First-principles data

compound	symmetry	system	observed	theory	remark	result
3R-MoSe₂	R3m	sheet, 5L	MoSe2 (3-layer polytype, R3m): optical gap 1.4 eV (nanostructure, 2 layers, 4 K, photoluminescence)	PW91	-	calculated energy gap 0.73 eV
BeHg3Zn2S6	Cm	-	-	PBEsol	-	bulk modulus B_0 68 GPa
PtTe	R-3m	-	-	PBEsol	-	D(E) averaged from about 0.4 eV below to about 0.4 eV above E_F 0.445 states/eV per atom
BiSbTe₃	P2/m	sheet, 2L	-	PBE+D3(BJ)	-	conduction band minimum below the vacuum level 4.35 eV
MgZnSi2O6	R3	Sb substituting for Si (site 1 of 2), 1 in 8	-	LDA	-	unit-cell edge length a 4.810 Å; c 13.57 Å; average bond length at the dopant site (6 nearest neighbors) 2.083 Å; lattice volume change on a per-atom basis 4.159 %
ordered Ba₀.₅Sr₀.₅O	R-3m	(11-20) surface plane, 9.6 Å thick	-	PBEsol	-	conduction band minimum below the vacuum level 1.33 eV
phenacite-type Ge₃N₄	-	(0001) surface plane, 6.2 Å thick	-	PBEsol	-	calculated energy gap 1.22 eV
Zn3SSe2	P3m1	-	-	PBE	-	unit-cell edge length a 3.982 Å; c 9.760 Å; ρ_calc 4.785 g/cm3; mean NN distance 2.415 Å; minimum interatomic distance 2.355 Å
SrCaHfRuO₆	I-4	-	-	rSCAN	-	D(E) averaged from about 0.4 eV below to about 0.4 eV above E_F 0.247 states/eV per atom; spin polarization around the Fermi energy -99.22 %; largest local magnetic moment (spin contribution) 1.447 μ_B
LiPdAl₂	Fm-3m	substitutional Ag impurity at the Li site (Ag(Li)), site fraction 1/8	-	rSCAN	doubtful	substitution energy 1.13 eV
Si₄GeC	Pm	substitutional Sb impurity at the Si site (Sb(Si)) (site 7 of 8), site fraction 1/24	-	PBEsol	doubtful	substitution energy -0.18 eV
ordered In₀.₄Ga₀.₆P₀.₄As₀.₆	Cm	-	-	PBE	-	calculated widest band gap in the vicinity of the Fermi level 0.435 eV; calculated energy gap between occupied and unoccupied states 0.435 eV
GeSiN₂O	Cm	-	-	PBE	-	formation energy -1.01 eV atom⁻¹
Si₂N₂O	Cmc2₁	substitutional C impurity at the N site (C(N)), site fraction 1/12	-	MACE-MPA-0 (machine-learned potential)	-	substitution energy 2.81 eV
FePd	P6₃/mmc	(10-10) surface plane, 9.3 Å thick	-	r²SCAN+rVV10	-	D(E) averaged from about 0.2 eV below to about 0.2 eV above E_F 0.721 states/eV per atom; spin polarization around the Fermi energy -64.09 %; largest local magnetic moment (spin contribution) 3.187 μ_B
FeNiZnSn	P4mm	(110) surface plane, 8.6 Å thick	-	WC	doubtful: it includes the strain energy of another functional's geometry	E_surf 1.11 J/m^2
zinc-blende TlBi	-	(110) surface plane, 14.5 Å thick	-	rVV10	-	work function φ 4.34 eV
Na2TaNbO6	R3	Hf substituting for Ta, 1 in 4	-	PBE	-	total spin moment m_s of the cell 1 μ_B; largest local magnetic moment (spin contribution) 0.102 μ_B
Na₄HgP₂	R-3m	substitutional Ge impurity at the P site (Ge(P)), site fraction 1/8	-	LAK	-	total spin moment m_s of the cell 1 μ_B; largest local magnetic moment (spin contribution) 0.265 μ_B
ordered Ge₀.₇₅Si₀.₂₅	P3m1	neutral missing Ge atom (v(Ge)) (site 4 of 9), in the germanium-rich limit, using a cell of 36 atoms	-	SevenNet-0 (machine-learned potential)	-	formation energy 1.35 eV
orthorhombic perovskite SrHfO₃	Pnma	(001) surface plane, 11.5 Å thick	-	r2SCAN	-	E_surf 1.43 J/m^2
ZrTa2C3	P-3m1	(11-20) surface, 9.6 Å film	-	r²SCAN+SOC	doubtful: it includes the strain energy of another functional's geometry	E_surf 3.45 J/m^2
ordered In₀.₈Al₀.₂Sb₀.₄As₀.₆	C2	-	-	PBE	-	ΔE_mix vs. I-4 In₄AlSb₅ and I-4 In₄AlAs₅ 13.34 meV/atom
SnSeO₄	Pnma	substitutional Bi impurity at the Sn site (Bi(Sn)), site fraction 1/4	-	PBEsol	-	unit-cell edge length a 8.440 Å; unit-cell edge length b 5.977 Å; c 7.215 Å; average bond length at the dopant site (4 nearest neighbors) 2.347 Å; lattice volume change on a per-atom basis -2.118 %
rutile SnO₂	-	(100) surface plane, 4.8 Å thick	SnO2 (P42/mnm): band gap 3.5 eV (n-type electrode)	PBE	-	calculated energy gap 1.81 eV
ordered Al₀.₇₅In₀.₂₅GaO₃	P-3m1	-	-	MACE-MPA-0 (machine-learned potential)	-	Debye temperature from elastic wave velocities 576.5 K
TiS₃	P2₁/m	-	-	r²SCAN+D3(BJ)	-	average spacing between neighboring layers 8.709 Å
Cd2Zn3Se3Te2	Cm	Bi substituting for Se (next to 4 Zn), 1 in 9	-	HSE06	doubtful	total spin moment m_s of the cell 0.999 μ_B
Li3Ga2	R-3m	(0001) surface, 13.8 Å film	-	MS2	doubtful: it includes the strain energy of another functional's geometry	E_surf 1.98 J/m^2
In2GaAlO6	R3	Pb substituting for In (site 2 of 2), 1 in 8	-	PBEsol	-	largest local magnetic moment (spin contribution) 0.205 μ_B
ZnCd₂Sn₃O₆	Cm	-	-	PBE	-	electron effective mass 0.18 m_e
PtSeTe	P3m1	substitutional Br impurity at the Se site (Br(Se)), site fraction 1/9	-	PBE+D3(BJ)	-	D(E) averaged from about 0.4 eV below to about 0.4 eV above E_F 0.356 states/eV per atom